Computed values

DFT (r2SCAN) gives mayenite electride (Ca6Al7O16) a net moment of 0.0 μB per atom. r2SCAN+rVV10 gives CdCaSe2 in #129 a net moment of 0.0 μB per atom. DFT (r2SCAN) predicts that CaPdPb in P-62m has a net moment of 0.0 μB per atom. DFT (r2SCAN) gives V2Tb2O7 in #227 (remark: 4f moments left out) a net moment of 0.2 μB per atom. hybrid DFT (HSE06) predicts that Pd2KO3 in #166 has a net moment of 0.0 μB per atom. r2SCAN+rVV10 predicts that LiSr4In3 in R-3m has a net moment of 0.0 μB per atom. DFT (r2SCAN) gives Ir5La8Ba in #12 (remark: the magnetic order is undecided) a net moment of 0.0 μB per atom. hybrid DFT (HSE06) predicts that FeLaSrO4 in #107 has a net moment of 0.0 μB per atom. r2SCAN+rVV10 predicts that low-temperature covellite (cupric sulfide) has a net moment of 0.0 μB per atom. r2SCAN+U predicts that TiMnSm2O6 in #14 (remark: 4f moments left out) has a net moment of 0.0 μB per atom. DFT (r2SCAN) gives PrFeGe3 in I4mm (remark: 4f moments left out) a net moment of 0.2 μB per atom. r2SCAN+U gives CuCaGe2O6 in #15 a net moment of 0.0 μB per atom. DFT (r2SCAN) predicts that Bi2In3K3 in #63 has a net moment of 0.0 μB per atom. DFT (r2SCAN) gives hexagonal C40 titanium disilicide a net moment of 0.0 μB per atom. DFT (r2SCAN) predicts that V4La11O26 in #2 (remark: the magnetic order is undecided) has a net moment of 0.0 μB per atom. r2SCAN+rVV10 gives InSnSb in Pnma a net moment of 0.0 μB per atom. r2SCAN+D4 predicts that zinc(II) hydroxide in #19 has a net moment of 0.0 μB per atom. DFT (r2SCAN) predicts that TaHf4C4 in #87 (remark: the magnetic order is undecided) has a net moment of 0.0 μB per atom. HSE06+D3 predicts that chalcopyrite MgSiAs2 in I-42d has a net moment of 0.0 μB per atom. DFT (r2SCAN) predicts that TcAl in P4/nmm has a net moment of 0.0 μB per atom. DFT (r2SCAN) gives HgMgCa in #62 a net moment of 0.0 μB per atom. r2SCAN+rVV10 predicts that BiAl2P in #122 has a net moment of 0.0 μB per atom. DFT (r2SCAN) predicts that Ir2LaAs2 in #129 has a net moment of 0.0 μB per atom. hybrid DFT (HSE06) gives ULu2O6 in #71 a net moment of 0.0 μB per atom. DFT (r2SCAN) gives ordered W0.5Mo0.5 in #65 a net moment of 0.0 μB per atom. DFT (r2SCAN) predicts that Ga3Fe5 in #139 has a net moment of 1.6 μB per atom. When LiCoPO4 (olivine, orthorhombic, Pnma) is measured, the saturation moment per atom is 0.5143 μB (along b, pulsed-field magnetization). r2SCAN+U gives lithium cobalt phosphate in #9 a net moment of 0.0 μB per atom. hybrid DFT (HSE06) predicts that ZnCu2GeTe3S in #8 has a net moment of 0.0 μB per atom. r2SCAN+U predicts that FeBa2TlO5 in #36 has a net moment of 0.0 μB per atom. r2SCAN+rVV10 gives LiSi2N3 in Cmc21 a net moment of 0.0 μB per atom. DFT (r2SCAN) predicts that Ir7Tm4Ge6 in #229 (remark: 4f moments left out) has a net moment of 0.0 μB per atom. r2SCAN+rVV10 gives Bi3SbTe2 in #15 a net moment of 0.0 μB per atom.